ScAlN2 (R3m) by PBEsol -> C33 333.2 GPa, C44 31.03 GPa, polycrystalline Poisson's ratio ν (Hill average) 0.348, polycrystalline longitudinal elastic wave velocity vl 8.471 km s⁻¹, transverse sound velocity vt of the polycrystalline aggregate 4.089 km s⁻¹, Debye temperature from elastic constants 592.0 K
AlB2-type TiB2 (P6/mmm) by PBEsol -> C33 476.6 GPa, C44 274.3 GPa, polycrystalline Poisson's ratio ν (Hill average) 0.119, polycrystalline longitudinal elastic wave velocity vl 11.68 km s⁻¹, transverse sound velocity vt of the polycrystalline aggregate 7.681 km s⁻¹, Debye temperature from elastic constants 1233 K; vs observed: C33 458.1 GPa (single crystal, 300 K), C44 262.6 GPa (single crystal, 300 K), Poisson's ratio 0.11 (AlB2 type), longitudinal speed of sound 11.3 km/s (ceramic, average over several tests, plate impact tests), transverse speed of sound 7.31 km/s (typical polycrystalline ceramic, density 4.48 g/cm3), Debye temperature 1010 K